Crystal  Symmetry  System  observed  Functional  Remark  Result
bcc chromium metal  -  P = 6 GPa  -  DFT (PBEsol)  -  electronic DOS in a window of about ±0.2 eV centered on the Fermi energy 0.676 states/eV per atom; mean carrier speed at the Fermi energy 5.499 10⁵ m/s; direction-averaged Drude plasma frequency 7.455 eV; mean ρ0 × λ over crystal directions 5.633 10⁻¹⁶ Ω m²
hexagonal lutetium monosulfide (LuS)  P6_3/mmc, No. 194  -  LuS (Fm-3m): volume 18.82 Å³/atom (diffraction)  DFT (PBEsol)  -  V/N 19 A^3/atom
trigonal ordered In0.875Al0.125P0.375Sb0.625  P3m1, No. 156  -  -  HSEsol  -  calculated Eg 0.0 eV
rhombohedral nickel chlorostannate (NiSnCl6)  R3, No. 146  -  -  DFT-LDA  doubtful  electron effective mass m* 3.50 m0
monoclinic SbGaSe2Te  C2/m, No. 12  -  -  DFT-LDA  -  calculated Eg 0.0 eV
rhombohedral ordered Sn0.3Si0.7  R3m, No. 160  -  -  rVV10  doubtful: the gap is so narrow that the bands may be crossed or inverted  calculated Eg 0.0 eV
WMo2S6  -  two-dimensional crystal  -  TPSS  -  electron effective mass m* 0.40 m0
tetragonal TaWC2  P4/mmm, No. 123  -  -  SevenNet-l3i5 (machine-learned potential)  -  lowest optical phonon frequency at Γ (imaginary shown as negative) -76.70 cm-1
CaPd5  P6/mmm  -  -  DFT (PBEsol)  -  electronic DOS in a window of about ±0.2 eV centered on the Fermi energy 0.849 states/eV per atom
tetragonal LaSnPt2  P4/mmm, No. 123  -  -  DFT (PBEsol)  -  electronic DOS in a window of about ±0.2 eV centered on the Fermi energy 0.446 states/eV per atom
orthorhombic magnesium silicon diphosphide (MgSiP2)  Pna2_1, No. 33  -  -  r2SCAN+D4  -  electron effective mass m* 0.52 m0
tetragonal SnMgO2  P4mm, No. 99  -  -  rVV10  -  elastic modulus C11 100.9 GPa; elastic modulus C12 76.43 GPa; elastic modulus C13 9.04 GPa; elastic modulus C33 18.50 GPa; elastic modulus C44 -4.64 GPa
diopside (calcium magnesium disilicate)  -  +0.75% [010] uniaxial strain  -  PET-OMat-S (machine-learned potential)  -  energy difference ΔE with respect to the unstrained lattice 0.253 meV atom⁻¹; uniaxial stress (+ tensile, − compressive) 0.964 GPa
trigonal GaAl2As3  P3m1, No. 156  -  -  GFN1-xTB (tight binding)  without LO-TO splitting  highest-frequency Γ mode without LO–TO splitting 348 cm-1
platinum(IV) sulfide (PtS2)  -  two-dimensional crystal  -  DFT (PBEsol)  doubtful  hole effective mass (harmonic mean over directions) 0.737 m0
β-tin(IV) nitride  -  biaxially strained by +3% in the (0001) plane, cell otherwise fixed  -  PET-MAD-S 1.6 (machine-learned potential)  -  energy difference ΔE with respect to the unstrained lattice 23.77 meV atom⁻¹; direction-averaged in-plane stress σip (positive for tension) 7.339 GPa
VWO5  Pmn21  -  -  DFT (PBEsol)  -  ΔHf -2.3 eV/atom
rhombohedral ordered In0.4Al0.6N  R3m, No. 160  -  -  PET-MAD-S 1.6+D3(BJ) (machine-learned potential)  -  V/N 12 A^3/atom
orthorhombic CaHfO3  Pnma  +1% biaxial strain in the (100) plane  -  DFT-LDA  -  electron effective mass m* 0.78 m0
trigonal K3B2Nb3O12  P31m, No. 157  +1.6% isotropic strain within the (0001) plane  unstrained K3B2Nb3O12 (P31m): volume 13.16 Å³/atom (diffraction)  SevenNet-l3i5 (machine-learned potential)  -  V/N 14 A^3/atom
hexagonal CoCu  P6_3/mmc, No. 194  -  -  BLYP  -  calculated Eg 0.0 eV
cubic zinc metatitanate (ZnTiO3)  Pm-3m, No. 221  P = 3 GPa  -  WC  doubtful  electronic DOS in a window of about ±0.2 eV centered on the Fermi energy 0.120 states/eV per atom
C2Si  P3m1  -  -  r2SCAN meta-GGA  -  V/N 9 A^3/atom
In3PAs2  I-4m2  -  -  r2SCAN+rVV10  doubtful: it includes the strain energy of another functional's geometry  energy relative to the C2221 ordering 1.720 meV atom⁻¹
La6Co6As17  I-43m  -  -  DFT (PBE)  -  V/N 21 A^3/atom
6H-carborundum  -  -  a = 3.081, c = 15.127 Å (6H hexagonal, 300 K, synchrotron powder XRD), density 3.2 g/cm³ (α (6H))  DFT (PBE)  -  a 3.095 Å; c 15.19 Å; ρ 3.172 g/cc; average nearest-neighbor distance 1.895 Å; shortest center-to-vertex distance in the Si coordination polyhedron 1.894 Å; longest Si bond length in the first coordination shell 1.904 Å
NaBiO3  C2/m  -  -  DFT (PBEsol)  -  lowest optical phonon frequency at Γ (imaginary shown as negative) 94.79 cm-1
TiGeO4  Cmmm  -  -  rigid-ion Morse (force field)  -  polycrystalline shear modulus in the Voigt-Reuss-Hill approximation 146.4 GPa; Hill-averaged Young's modulus 368.1 GPa; νH 0.257; polycrystalline longitudinal elastic wave velocity vl 9.331 km s⁻¹; polycrystalline transverse sound velocity 5.335 km s⁻¹; Debye temperature ΘD from the average sound velocity 821.2 K
trigonal Ti2CN  P3m1, No. 156  -  -  DFT (PBEsol)  -  electronic DOS in a window of about ±0.4 eV centered on the Fermi energy 0.307 states/eV per atom
hexagonal gallium(III) nitride (GaN)  P-6m2, No. 187  -  GaN (P63mc): band gap 3.39 eV (300 K)  r2SCAN+rVV10  -  calculated lowest direct bandgap 2.055 eV
K2Na2OI2  I4/mmm  -  -  DFT (PBEsol)  -  lowest optical phonon frequency at Γ (imaginary shown as negative) 15.51 cm-1; relative permittivity εr (electronic contribution, averaged over directions) 3.227; n∞ (orientational average) 1.796
orthorhombic diruthenium phosphide (Ru2P)  Pnma, No. 62  -0.5% isotropic strain within the (001) plane  -  DFT (PBEsol)  -  longest Ru bond length in the first coordination shell 2.463 Å; εzz (z normal to the (001) plane) 0.594 %